Computed values

formula, symmetry, case, experiment, functional, remark, result
Pt3Ta2Se8, Pbam, -1% biaxial strain in the (001) plane, -, SevenNet-0+D3(BJ) (machine-learned potential), -, energy difference ΔE with respect to the unstrained lattice 1.227 meV/atom; mean in-plane normal stress in the tension-positive convention -0.954 GPa
trigonal Se, P3221, "-3.6% biaxial strain in the (0001) plane, other dimensions held", "unstrained Se (trigonal, P3121): highest zone-centre phonon 29.5 meV (A1 mode, Raman)", PBE+D3(BJ), without LO-TO splitting, ω_max(Γ) 202 1/cm
Co6IrNi, "P-6m2, #187", -, -, LAK, -, total magnetic moment per atom 1.59 Bohr magnetons per atom
ordered Hf0.25Ti0.25Zr0.5O2, "I-42m, #121", "biaxial ε∥ = +2%, (100) plane", -, GGA-PBEsol, -, atomic volume 11.1 Å^3/atom
Al3CoCuNi, "Amm2, #38", -, -, PET-MAD-S 1.6 (machine-learned potential), -, atomic volume 12.0 Å^3/atom
rutile HfO2, P42/mnm, on the lattice of NbO2, -, GGA-PBE, -, average distance from each atom to its closest neighbor 2.032 Å; average distance from the Hf site to its 6 nearest neighbors 2.052 Å
GaLiP2Sr, "I-4m2, #119", -, -, GGA-PBEsol, -, bulk modulus K 59 GPa
ordered Ga0.5Al0.5Sb, "P-4m2, #115", -, -, GGA-PBE, -, ΔHf -0.16 eV/atom
Co5NiRu2, "P4/mmm, #123", -, -, GGA-PBEsol, -, total magnetic moment per atom 0.78 Bohr magnetons per atom
AlBiInP, "Pmm2, #25", -, -, GGA-PBE, -, ΔHf -0.09 eV/atom
zincblende BP, "F-43m, #216", uniaxial strain ∥ [110]: -3%, -, CHGNet 0.3.0 (machine-learned potential), -, min. optical phonon freq. at Γ (imag. as negative) 530.6 1/cm
klockmannite CuSe, -, "biaxial ε∥ = +1.6%, (0001) plane", -, GGA-PBEsol, -, lattice strain perpendicular to the (0001) planes -0.672 %
ordered InP0.25As0.5Sb0.25, "R3m, #160", "biaxial ε∥ = -0.75%, (0001) plane", -, GGA-PBE, -, unit-cell edge length a 4.379 Å; c-axis lattice parameter 43.55 Å; density ρ 5.247 g/cc; average distance from each atom to its closest neighbor 2.662 Å; shortest center-to-vertex distance in the P coordination polyhedron 2.575 Å; longest P bond length in the first coordination shell 2.646 Å
TaW2Zr, "P2/m, #10", -, -, SevenNet-0 (machine-learned potential), -, G_VRH 17.08 GPa; Young's modulus (Voigt–Reuss–Hill average) 49.66 GPa; ν (Hill average) 0.454; polycrystalline longitudinal elastic wave velocity vl 3.727 km/s; S-wave velocity of the polycrystalline material 1.080 km/s; Debye temperature derived from elastic moduli 139.5 K
SrMgS2, P4/mmm, -, -, r²SCAN, -, atomic volume 23.3 Å^3/atom
B2 NiAl, Pm-3m, +0.5% biaxial strain in the (001) plane, unstrained NiAl (Pm-3m): volume 11.96 Å³/atom (diffraction), GGA-PBE, -, atomic volume 12.1 Å^3/atom